Simulation summary

PbTiO3 (Pm-3m), at 20 GPa
functional: optB88-vdW
mean atomic volume: 11.4 A^3/atom
experimental value: PbTiO3 (P4mm) at ambient pressure: volume = 12.66 Å³/atom (90 K, diffraction)

Mn2BiI (P3m1)
functional: GGA-PBE
orientationally averaged effective hole mass (harmonic average): 0.381 m0
largest on-site spin moment: 3.907 μB

Hf3Mo3C2N4 (P-3m1), at 20 GPa
functional: r²SCAN
relative volume change: -6.234 %

Tl4PbTe3 (I4/mcm), ε_biax = +0.75% in the (001) plane
functional: PBE0
calculated band gap Eg: 1.16 eV
experimental value: unstrained Tl4PbTe3 (tetragonal, I4/mcm): band gap = 0.19 eV (single crystal, ellipsometry / UV-vis diffuse reflectance)